Calculated properties

Rh12Pt2As7 (11-20) [R-3] by DFT (r2SCAN) => surface energy 1.65 J/m²
Sc3Hf2Sn3 [P63/mcm], pH: 7 by a Pourbaix diagram (r2SCAN, with tabulated energies of ions and oxides) => driving force to decompose in water at pH 7 and 0 V 3.30 eV per atom, share of its atoms other than O and H that dissolve or leave as gas at pH 7 and 0 V 0.00 %, volume of the solids with oxygen that it turns into at pH 7 and 0 V, over its own 1.5
Pt2CuZn (111) [P4/mmm], sites: 2 by RPA, on RPBE's structures => adsorption energy of CO in the RPA -1.38 eV
Ti2TaNbC4 (001) [I-4m2] by DFT (r2SCAN) => surface energy 1.68 J/m²
Hf5Sn2N4 [P63/mmc] by DFT (r2SCAN) => volume 14.7 Å³ per atom
Fe4CoSn4 [I4/m] by DFT (r2SCAN) => volume 18.7 Å³ per atom
Al2O3 (21-31) [R-3] by DFT (r2SCAN) => surface energy 1.49 J/m²; vs lab value: Al2O3 (phase not stated): mean surface energy = 0.9 J/m²
CaPt2As [Pnma] by r2SCAN+rVV10 => density 11.48 g/cm³, energy above competing phases 85 meV/atom, cohesive energy 5.23 eV/atom, states at Fermi level 0.36 per eV per atom
Mo3Sb [Pm-3n], (211) surface by DFT (PBEsol) => surface energy 2.08 J/m²
VSbO5 [P-1] by DFT (r2SCAN) => formation energy -1.98 eV per atom
Sr2ZnO3 [Immm] by DFT (r2SCAN) => volume 14.9 Å³ per atom
BaTi28Tc26Pd4 [P4/mmm] by DFT (r2SCAN) => density 8.02 g/cm³, energy above competing phases 40 meV/atom, cohesive energy 5.83 eV/atom, states at Fermi level 0.76 per eV per atom
Ti3Ta2Ir3O [P63/mcm], (10-11) surface by DFT (PBEsol) => surface energy 2.46 J/m²
Ta2NbCo3Si3 [Pnma], (110) surface, no spin by DFT (r2SCAN) => surface energy 3.05 J/m²
Li5W7Si4N18 [P3m1] by DFT (r2SCAN) => volume 10.0 Å³ per atom
CdP2H [C2/c] by DFT (r2SCAN) => shear modulus 27 GPa, Young's modulus 67 GPa
Na2W2O7 [P21/c] by DFT (r2SCAN) => density 5.86 g/cm³, energy above competing phases 46 meV/atom, cohesive energy 5.73 eV/atom
Cu2SnP [R-3m] by DFT (r2SCAN) => volume 17.4 Å³ per atom
PtSiS [Pca21] by G0W0 from r2SCAN (with r2SCAN's spin-orbit coupling added) => calculated least direct gap by G0W0 with spin-orbit coupling 2.27 eV, calculated excess of the least direct gap over the band gap by G0W0 with spin-orbit coupling 0.42 eV
Li2Ag4Ca3Mg3F18 [P4/mmm], ion: Mn2+ by r2SCAN+U, scaled to measurement => energy of Mn²⁺'s emission from r2SCAN+U 2.17 eV
LiInSe2 [Fd-3m] by G0W0 with spin-orbit coupling => calculated band gap 1.97 eV; vs lab value: LiInSe2 (Pna21): band gap = 2.8 eV (295 K, optical absorption)
HfFeSn [P63mc] by DFT (r2SCAN) => density 10.48 g/cm³, energy above competing phases 59 meV/atom, cohesive energy 4.98 eV/atom, states at Fermi level 0.39 per eV per atom
Sr3Sc2O6 [I4/mmm] by DFT (r2SCAN) => volume 15.0 Å³ per atom
Nb4Pb2C3 [R-3m] by DFT (r2SCAN) => density 9.17 g/cm³, cohesive energy 6.47 eV/atom, states at Fermi level 0.299 per eV per atom